DFT results

Crystal; Symmetry; System; Method; Average volume per atom [Å^3/atom]; experiment
WMoCuPt; Pmmm, orthorhombic; -; r²SCAN; 14.5; -
CdZn2Se2Te; P3m1; -; MS2; 26.2; -
BeCdHg2Te4; I-4, tetragonal; -; GGA-PBEsol; 30.7; -
VSnO4; Cmmm, orthorhombic; -; GGA-PBEsol; 10.9; -
Cu3BS4; I-42m; -; r²SCAN+D3(BJ)-ATM+SOC; 15.5; -
MgSc2Ni; P4/mmm, tetragonal; -; HSE; 19.8; -
Nb5W; C2/m; -; GGA-PBEsol; 17.1; -
NaRbAu2; P4/mmm, tetragonal; -; r²SCAN+D3(BJ); 26.2; -
NaLuS2; R-3m; -3% biaxial strain in the (0001) plane; OFR2; 20.2; unstrained NaLuS2 (R-3m): volume = 21.69 Å³/atom (300 K, diffraction)
CaCd2Zn2Te5; Imm2, orthorhombic; -; r²SCAN; 34.0; -
Ti5Al2; C2/m, monoclinic; -; GGA-PBEsol; 16.1; -
Mg2Lu3In; P-3m1, trigonal; -; r²SCAN+D3(BJ)-ATM; 24.7; -
SrTe; F-43m; -; PET-MAD-S 1.6 (machine-learned potential); 51.1; -
LaAlSe2; Pmn21; -; PBEsol+D3; 23.4; -
Hf2SnS2Se4; P3m1, trigonal; +1% uniaxial strain along [11-20]; r²SCAN+D3(BJ); 24.7; -
MgPtPdSi; F-43m, cubic; -; r²SCAN+SOC; 14.4; -